First-principles data

GGA-PBEsol gives BaCaO6Ti2 (I-42m, no. 121) ((100) biaxial strain, ε = +3.6%) a lattice constant c of 8.154 Å, a density of 4.926 g/cm³, a mean distance to the nearest neighbour of 2.108 Å, a shortest distance from O to its first shell of neighbours of 1.962 Å, a longest distance from O to its first shell of neighbours of 2.041 Å and a strain normal to the (100) plane of -2.260 %.
When unstrained As2MnO6 (P-31m) is measured, a = 4.796, c = 4.692 Å (neutron powder diffraction). GGA-PBE predicts that As2MnO6 (P-31m, no. 162) (uniaxial strain ∥ [11-20]: -1.6%) has a lattice constant c of 4.756 Å, a density of 5.133 g/cm³, a mean distance to the nearest neighbour of 1.896 Å, a shortest distance from As to its first shell of neighbours of 1.854 Å, a longest distance from As to its first shell of neighbours of 1.870 Å and a mean transverse strain of 0.507 %.
r²SCAN predicts that NbO6Sr2Ti (P4/mmm, no. 123) ((100) biaxial strain, ε = +0.8%) has a lattice constant c of 4.021 Å, a density of 5.374 g/cm³, a mean distance to the nearest neighbour of 2.152 Å, a shortest distance from Ti to its first shell of neighbours of 1.983 Å, a longest distance from Ti to its first shell of neighbours of 2.011 Å and a strain normal to the (100) plane of -0.576 %.
Experimentally, unstrained O2Si (β-quartz (high temperature), P6222) has a = 4.999, c = 5.457 Å (high-temperature phase). Experimentally, unstrained O2Si (β-quartz, P6222) has a density of 2.533 g/cm³. r²SCAN gives O2Si (P6222, no. 180) ((10-10) biaxial strain, ε = -1.2%) a lattice constant c of 5.478 Å, a density of 2.462 g/cm³, a mean distance to the nearest neighbour of 1.604 Å, a shortest distance from O to its first shell of neighbours of 1.601 Å, a longest distance from O to its first shell of neighbours of 1.606 Å and a strain normal to the (10-10) plane of 1.237 %.
DFT-LDA gives SnSiGe2 (P-4m2) (-2% uniaxial strain along [100]) a lattice constant c of 5.836 Å, a density of 5.091 g/cm³, a mean distance to the nearest neighbour of 2.450 Å, a shortest distance from Ge to its first shell of neighbours of 2.404 Å, a longest distance from Ge to its first shell of neighbours of 2.581 Å and a mean transverse strain of 0.495 %.
GGA-PBE gives ordered Mo0.5W0.5N (P3m1, no. 156) ((10-10) biaxial strain, ε = +0.5%) a lattice constant c of 23.06 Å, a density of 12.52 g/cm³, a mean distance to the nearest neighbour of 2.183 Å, a shortest distance from N to its first shell of neighbours of 2.174 Å, a longest distance from N to its first shell of neighbours of 2.210 Å and a strain normal to the (10-10) plane of -0.351 %.
GGA-PBE predicts that CoCu (R-3m, no. 166) (uniaxial strain ∥ [11-20]: -1.5%) has a lattice constant c of 12.75 Å, a density of 8.946 g/cm³, a mean distance to the nearest neighbour of 2.459 Å, a shortest distance from Co to its first shell of neighbours of 2.459 Å, a longest distance from Co to its first shell of neighbours of 2.566 Å and a mean transverse strain of 0.441 %.
GGA-PBE predicts that C2TaTi (R-3m, no. 166) (uniaxial strain ∥ [1-100]: -1.2%) has a lattice constant c of 15.29 Å, a density of 9.847 g/cm³, a mean distance to the nearest neighbour of 2.185 Å, a shortest distance from Ti to its first shell of neighbours of 2.179 Å, a longest distance from Ti to its first shell of neighbours of 2.194 Å and a mean transverse strain of 0.263 %.
In the lab, unstrained RuTa (L1_0, P4/mmm) shows a density of 14.83 g/cm³. In the lab, unstrained RuTa (P4/mmm) shows a = 3.155, c = 3.206 Å (diffraction). GGA-PBE predicts that tetragonal RuTa (uniaxial strain ∥ [100]: +2.4%) has a lattice constant c of 3.385 Å, a density of 14.55 g/cm³, a mean distance to the nearest neighbour of 2.761 Å, a shortest distance from Ru to its first shell of neighbours of 2.761 Å, a longest distance from Ru to its first shell of neighbours of 3.385 Å and a mean transverse strain of -0.858 %.
GGA-PBE gives N2NbZr (P-6m2, no. 187) (uniaxial strain ∥ [11-20]: +2.4%) a lattice constant c of 5.550 Å, a density of 7.651 g/cm³, a mean distance to the nearest neighbour of 2.225 Å, a shortest distance from Zr to its first shell of neighbours of 2.283 Å, a longest distance from Zr to its first shell of neighbours of 2.307 Å and a mean transverse strain of -0.546 %.
GGA-PBE predicts that ordered ZnSe0.8Te0.2 (I-4m2, no. 119) ((100) biaxial strain, ε = -1%) has a lattice constant c of 28.75 Å, a density of 5.239 g/cm³, a mean distance to the nearest neighbour of 2.497 Å, a shortest distance from Te to its first shell of neighbours of 2.615 Å, a longest distance from Te to its first shell of neighbours of 2.621 Å and a strain normal to the (100) plane of 0.730 %.
r²SCAN gives HgSeTeZn (R3m, no. 160) ((10-10) biaxial strain, ε = -1%) a lattice constant c of 21.00 Å, a density of 6.844 g/cm³, a mean distance to the nearest neighbour of 2.546 Å, a shortest distance from Se to its first shell of neighbours of 2.429 Å, a longest distance from Se to its first shell of neighbours of 2.682 Å and a strain normal to the (10-10) plane of 0.965 %.
GGA-PBE predicts that B3O6Sc (C2, no. 5) (remark: doubtful) has a lattice constant c of 6.533 Å.
GGA-PBE predicts that CrVO4 (P-421m) (-2.4% biaxial strain in the (100) plane) has a lattice constant c of 5.612 Å, a density of 4.747 g/cm³, a mean distance to the nearest neighbour of 1.877 Å, a shortest distance from Cr to its first shell of neighbours of 1.918 Å, a longest distance from Cr to its first shell of neighbours of 1.938 Å and a strain normal to the (100) plane of 2.864 %.
GGA-PBEsol predicts that Co4Fe (I4/mmm, no. 139) (uniaxial strain ∥ [100]: +1%) has a lattice constant c of 17.42 Å, a density of 9.143 g/cm³, a mean distance to the nearest neighbour of 2.425 Å, a shortest distance from Co to its first shell of neighbours of 2.418 Å, a longest distance from Co to its first shell of neighbours of 2.509 Å and a mean transverse strain of -0.280 %.
GGA-PBEsol gives Mn2CoAu (P4/mmm) (remark: not the ground state; doubtful) a lattice constant c of 6.210 Å.
GGA-PBE predicts that Cu6O5Se (P3m1, no. 156) (at a pressure of 1.5 GPa) (remark: doubtful) has a lattice constant c of 16.94 Å.
GGA-PBEsol predicts that ordered Al0.75In0.25 (I4/mmm, no. 139) ((001) biaxial strain, ε = -2%) (remark: doubtful: the k-mesh, or the interpolation on it, may be too coarse) has a lattice constant c of 8.632 Å, a density of 4.381 g/cm³, a mean distance to the nearest neighbour of 2.932 Å, a shortest distance from Al to its first shell of neighbours of 2.932 Å, a longest distance from Al to its first shell of neighbours of 2.992 Å and a strain normal to the (001) plane of 3.647 %.
GGA-PBEsol predicts that C2Ca (P-1, no. 2) (initially P-1, polymorph 2) (remark: doubtful) has a lattice constant c of 7.146 Å and a shortest distance from Ca to another atom of 2.551 Å.
GGA-PBE predicts that SiGe (P-6m2) (-0.5% biaxial strain in the (10-10) plane) has a lattice constant c of 6.488 Å, a density of 3.818 g/cm³, a mean distance to the nearest neighbour of 2.396 Å, a shortest distance from Ge to its first shell of neighbours of 2.419 Å, a longest distance from Ge to its first shell of neighbours of 2.491 Å and a strain normal to the (10-10) plane of 0.214 %.
r²SCAN gives Mg2O6SiTi (R3, no. 146) ((10-10) biaxial strain, ε = -1.6%) a lattice constant c of 13.33 Å, a density of 3.960 g/cm³, a mean distance to the nearest neighbour of 1.840 Å, a shortest distance from Mg to its first shell of neighbours of 1.986 Å, a longest distance from Mg to its first shell of neighbours of 2.161 Å and a strain normal to the (10-10) plane of 1.072 %.
GGA-PBEsol predicts that ordered Sc0.5Ga0.5N (R-3m, no. 166) (uniaxial strain ∥ [11-20]: +3%) has a lattice constant c of 14.74 Å, a density of 5.665 g/cm³, a mean distance to the nearest neighbour of 2.097 Å, a shortest distance from Ga to its first shell of neighbours of 2.070 Å, a longest distance from Ga to its first shell of neighbours of 2.212 Å and a mean transverse strain of -0.720 %.
GGA-PBEsol gives CdZn4Se5 (I-4m2) (-3% biaxial strain in the (100) plane) a lattice constant c of 27.92 Å, a density of 5.624 g/cm³, a mean distance to the nearest neighbour of 2.430 Å, a shortest distance from Se to its first shell of neighbours of 2.407 Å, a longest distance from Se to its first shell of neighbours of 2.588 Å and a strain normal to the (100) plane of 2.717 %.
r²SCAN gives BaO6SrTi2 (P4/mmm, no. 123) (uniaxial strain ∥ [100]: -1.2%) a lattice constant c of 3.960 Å, a density of 5.645 g/cm³, a mean distance to the nearest neighbour of 2.129 Å, a shortest distance from Ba to its first shell of neighbours of 2.762 Å, a longest distance from Ba to its first shell of neighbours of 2.812 Å and a mean transverse strain of 0.280 %.
GGA-PBEsol gives HfN4NbTi2 (P4mm, no. 99) ((100) biaxial strain, ε = -1.5%) a lattice constant c of 8.537 Å, a density of 8.780 g/cm³, a mean distance to the nearest neighbour of 2.081 Å, a shortest distance from Ti to its first shell of neighbours of 2.004 Å, a longest distance from Ti to its first shell of neighbours of 2.166 Å and a strain normal to the (100) plane of 1.116 %.
GGA-PBEsol predicts that As2Ga4InP3 (R3m, no. 160) ((10-10) biaxial strain, ε = -1%) has a lattice constant c of 48.21 Å, a density of 4.840 g/cm³, a mean distance to the nearest neighbour of 2.375 Å, a shortest distance from P to its first shell of neighbours of 2.328 Å, a longest distance from P to its first shell of neighbours of 2.477 Å and a strain normal to the (10-10) plane of 0.647 %.
GGA-PBEsol predicts that Br2INaO2 (Cmcm, no. 63) (remark: doubtful) has a lattice constant c of 8.925 Å.
GGA-PBEsol gives H4K2Pt (I4/mmm, no. 139) (uniaxial strain ∥ [100]: -1.6%) a lattice constant c of 7.715 Å, a density of 3.720 g/cm³, a mean distance to the nearest neighbour of 1.979 Å, a shortest distance from K to its first shell of neighbours of 2.796 Å, a longest distance from K to its first shell of neighbours of 2.810 Å and a mean transverse strain of 0.444 %.
Measurements on unstrained CuInO2 (3-layer polytype, R-3m) find a = 3.29, c = 17.39 Å (powder). GGA-PBEsol predicts that delafossite CuInO2 (R-3m) (-0.8% biaxial strain in the (11-20) plane) has a lattice constant c of 17.17 Å, a density of 6.429 g/cm³, a mean distance to the nearest neighbour of 1.904 Å, a shortest distance from In to its first shell of neighbours of 2.171 Å, a longest distance from In to its first shell of neighbours of 2.184 Å and a strain normal to the (11-20) plane of 0.852 %.
GGA-PBE gives BiSb5Tl6 (P-4m2, no. 115) (uniaxial strain ∥ [100]: -1%) a lattice constant c of 20.59 Å, a density of 7.120 g/cm³, a mean distance to the nearest neighbour of 2.948 Å, a shortest distance from Tl to its first shell of neighbours of 2.939 Å, a longest distance from Tl to its first shell of neighbours of 3.010 Å and a mean transverse strain of 0.337 %.
GGA-PBE predicts that PbSiC2 (P3m1) (-1.5% biaxial strain in the (10-10) plane) has a lattice constant c of 5.624 Å, a density of 7.679 g/cm³, a mean distance to the nearest neighbour of 1.970 Å, a shortest distance from Pb to its first shell of neighbours of 2.180 Å, a longest distance from Pb to its first shell of neighbours of 2.291 Å and a strain normal to the (10-10) plane of 0.706 %.
In experiments on unstrained CeVO4 (kusuite, tetragonal, I41/amd), the density is 4.76 g/cm³. In experiments on unstrained CeVO4 (wakefieldite, zircon type, I41/amd), a = 7.354, c = 6.488 Å (natural mineral with small Pb content). GGA-PBE gives CeVO4 (I41/amd) (-0.8% biaxial strain in the (100) plane) a lattice constant c of 6.424 Å, a density of 4.874 g/cm³, a mean distance to the nearest neighbour of 1.842 Å, a shortest distance from Ce to its first shell of neighbours of 2.377 Å, a longest distance from Ce to its first shell of neighbours of 2.502 Å and a strain normal to the (100) plane of 0.398 %.